CuBi2S4, sheet, on the lattice of MnBi2S4 by DFT-r2SCAN → calculated E_gap 0.00 eV
Cs₂HfPCl (P-6m2, no. 187) by DFT (LDA) (remark: doubtful: it includes the strain energy of another functional's geometry) → E_form -0.78 eV per atom
α-Si3N4 (P31c), +0.5% biaxial strain in the (0001) plane by DFT-PBEsol → V/N 10.6 Å3/atom [expt.: unstrained Si3N4 (P31c): volume = 10.49 Å³/atom (diffraction)]
Ge₂NbSbTe₅ (P3m1, no. 156) by rev-vdW-DF2 → density ρ 6.548 g/cc, average nearest-neighbour interatomic distance 2.851 angstrom, a 3.968 angstrom, lattice parameter c 18.56 angstrom, average nearest-neighbor distance at the 6-coordinate Nb site 2.859 angstrom
SnSi3CGe3 (Pm), +3% biaxial strain in the (001) plane by GFN1-xTB (tight binding) → calculated E_gap 0.00 eV
Si₃Ge₃N₈ (Pm, no. 6), -2.25% biaxial strain in the (001) plane by DFT-PBEsol (remark: doubtful) → directionally averaged hole effective mass (harmonic mean) 6.831 m_0
InAl₂ (I4/mmm, no. 139) by DFT-PBEsol → minimum optical phonon frequency ω_min at the Γ point (imaginary modes negative) 46.19 cm^-1
SnMoS2Se2 (P3m1) by PBE+D3(BJ) → V/N 20.8 Å3/atom
YScAlN₃ (I4mm, no. 107) by DFT-PBEsol (remark: doubtful: the gap is so narrow that the bands may be inverted) → directionally averaged hole effective mass (harmonic mean) 0.387 m_0
InGaSb₂ (P3m1, no. 156) by DFT-PBEsol → a 4.452 angstrom, lattice parameter c 7.359 angstrom, density ρ 5.628 g/cc, average nearest-neighbour interatomic distance 2.698 angstrom
HfTiSi₄ (F222, no. 22), at 5 GPa by DFT-PBE → V/N 14.8 Å3/atom
cubic SrF2 (Fm-3m), +1% biaxial strain in the (110) plane by DFT-PBEsol → V/N 16.2 Å3/atom [expt.: unstrained SrF2 (Fm-3m): volume = 15.54 Å³/atom (diffraction)]
Sn₃Ge₃Si₂ (P3m1, no. 156), +1% biaxial strain in the (11-20) plane by DFT-PBEsol → a 4.214 angstrom, lattice parameter c 13.94 angstrom, density ρ 4.921 g/cc, average nearest-neighbour interatomic distance 2.540 angstrom, distance from silicon to the closest atom in its first coordination shell 2.386 angstrom, maximum first-shell bond length around silicon 2.595 angstrom
BaSrTiSnO6 (Pmmm) by rigid-ion Morse (force field) → V/N 13.1 Å3/atom
WSiO4 (I-4m2) by DFT-PBEsol (remark: without LO-TO splitting) → ω_max(Γ) 819 cm^-1
Ge2N2O (Cmc21), -3.6% biaxial strain in the (100) plane by SevenNet-l3i5 (machine-learned potential) → elastic strain energy 20.05 meV/atom, mean in-plane normal stress in the tension-positive convention -6.270 GPa
TaNb₄VN₆ (P-6, no. 174), +2% uniaxial strain along [1-100] by DFT (LDA) → DOS near EF (about ±0.4 eV) 0.230 states/eV per atom
Ta₃Re₇ (P3m1, no. 156), at 4 GPa by DFT-PBEsol → V/N 15.4 Å3/atom
BaLaGaO₄ (I4mm, no. 107) by PW91 → me* 0.69 m_0
TaNb₂AsO₁₀ (Pm, no. 6) by PET-OMAD-S (machine-learned potential) → V/N 13.3 Å3/atom
Zr₃SiO₈ (Amm2, no. 38) by MACE-MPA-0+D3(BJ) (machine-learned potential) → V/N 11.0 Å3/atom
Ge₅Si (P2/m, no. 10) by GFN1-xTB (tight binding) → Debye temperature from elastic constants 318.3 K
rock-salt indium nitride (Fm-3m, no. 225) by SevenNet-0 (machine-learned potential) → bulk modulus B 164 GPa [expt.: bulk modulus = 163 GPa (rock-salt, high-pressure phase, zero-pressure value, energy-dispersive XRD)]
AlZnInO₄ (R3m, no. 160), on the lattice of ScZnInO4 by DFT-r2SCAN (remark: doubtful) → directionally averaged hole effective mass (harmonic mean) 3.275 m_0